Calculated properties

PBE+D3(BJ) predicts that InSbSe3 [R3m, rhombohedral] has an average volume per atom of 25.7 Å^3/atom.
DFT (PBEsol) gives Ni2GaSb [Pmn21, orthorhombic] an average volume per atom of 14.8 Å^3/atom.
PET-MAD-S 1.6+D3(BJ) (machine-learned potential) predicts that 3R-MoS2 [R3m, rhombohedral] has an average volume per atom of 17.8 Å^3/atom. In the lab, it shows a volume of 17.61 Å³/atom (diffraction).
DFT (PBEsol) gives K2AuAs [Cmcm, orthorhombic] an average volume per atom of 28.8 Å^3/atom.